Computed values

- cubic perovskite AgNiF3: HSE06+D3 largest atomic moment 1.74 μB, magnetisation 0.00 T
- monoclinic rubidium sodium hafnium sulfide Rb3NaHf2S6 (space group C2/m, No. 12): r2SCAN meta-GGA formation energy -1.7 eV/atom
- triclinic barium lanthanum ruthenium oxide Ba2LaRuO6 (space group P1, No. 1): r2SCAN meta-GGA largest atomic moment 1.56 μB, magnetisation 0.00 T, lead of parallel spins over the best other order -15 meV per magnetic atom [measured: Ba2LaRuO6 (P-1): ordered moment 1.96 μB (powder, for Ru, neutron diffraction)]
- elpasolite Cs2NaBiF6 (space group Fm-3m): HSE06 hybrid DFT calculated least direct gap 6.72 eV
- rhombohedral radium vanadium fluoride RaVF6 (space group R-3m, No. 166): r2SCAN+U formation energy -3.5 eV/atom
- orthorhombic intermetallic BaZn (space group Cmcm, No. 63): r2SCAN meta-GGA formation energy -0.1 eV/atom
- rhombohedral dimagnesium titanate (space group R-3, No. 148): r2SCAN meta-GGA density 2.75 g/cm³, cohesive energy 5.86 eV/atom [measured: Mg2TiO4 (Fd-3m): density 3.52 g/cm³ (293 K)]
- monoclinic CsNbI4Cl2 (space group C2, No. 5): DD-r2SCANH with spin-orbit coupling calculated band gap 1.9 eV
- tetragonal SrLa4Sb4Te (space group I4/mmm, No. 139): r2SCAN meta-GGA density 5.84 g/cm³, energy above competing phases 19 meV/atom, cohesive energy 4.61 eV/atom, states at Fermi level 0.019 per eV per atom
- half-Heusler DyAuSn: r2SCAN meta-GGA formation energy -1.0 eV/atom
- orthorhombic sodium lithium yttrium oxide NaLiY2O4 (space group Pmma, No. 51): r2SCAN meta-GGA volume 13 Å³/atom
- tetragonal Fe3B (space group I-4): r2SCAN meta-GGA formation energy -0.1 eV/atom
- trigonal SrRuSbO6 (space group P312, No. 149): r2SCAN meta-GGA volume 14 Å³/atom
- RbTlTeBr6 (space group F-43m): r2SCAN+rVV10 magnetic moment 0.0 μB/atom
- rhombohedral copper technetium chloride Cu2TcCl6 (space group R-3, No. 148): r2SCAN+rVV10 density 3.82 g/cm³, energy above competing phases -31 meV/atom, cohesive energy 3.42 eV/atom
- monoclinic thallium cobalt iodide Tl2CoI4 (space group P21, No. 4): r2SCAN+U+rVV10 formation energy -0.5 eV/atom
- tetragonal manganese zinc germanide Mn2ZnGe (space group P4/mmm, No. 123): r2SCAN meta-GGA volume 14 Å³/atom
- monoclinic strontium bismuth cobalt oxide SrBiCo2O6 (space group C2, No. 5): r2SCAN meta-GGA formation energy -1.5 eV/atom
- orthorhombic calcium cobalt oxide CaCo3O5 (space group Cmcm, No. 63): r2SCAN+U largest atomic moment 2.90 μB, magnetisation 0.00 T, lead of parallel spins over the best other order -110 meV per magnetic atom
- hexagonal barium cobalt nitride BaCoN (space group P63/mmc, No. 194): HSE06 hybrid DFT calculated least direct gap 2.39 eV
- antiperovskite Mn3NiN (space group Pm-3m): r2SCAN+rVV10 largest atomic moment 3.05 μB, magnetisation 0.00 T, size of the spin polarisation at Fermi level 0.0 %, lead of parallel spins over the best other order -46 meV per magnetic atom
- orthorhombic LiOH·H2O (space group Pmn21, No. 31): optB86b-vdW exfoliation energy 38.4 meV/Å²
- Eu2OsH6 (space group Fm-3m): r2SCAN meta-GGA volume 12 Å³/atom
- orthorhombic lithium yttrium zirconium oxide LiYZr2O6 (space group Pca21, No. 29): r2SCAN meta-GGA magnetic moment 0.0 μB/atom
- Na2TeBr6 (space group P-31m): HSEsol volume 33 Å³/atom
- monoclinic AsO2Cl3 (space group Pc, No. 7): r2SCAN+D4 volume 25 Å³/atom
- monoclinic manganic fluoride (space group P21/c, No. 14): r2SCAN+U calculated band gap 0.6 eV
- orthorhombic cesium zirconium telluride Cs2ZrTe3 (space group Cmcm, No. 63): DFT (PBE) calculated band gap 1.6 eV
- Rb2Ni3As4 (space group Fmmm): r2SCAN+rVV10 volume 28 Å³/atom
- tetragonal silver iridium oxide Ag4IrO4 (space group I422, No. 97): r2SCAN meta-GGA volume 14 Å³/atom
- K2MgSc2S5 (space group R3m): r2SCAN+rVV10 (remark: the crystal is unstable) energy to give off solid S 3.06 eV per S atom
- AgCo3CrSe5 (space group R3m): r2SCAN meta-GGA lead of parallel spins over the best other order -106 meV per magnetic atom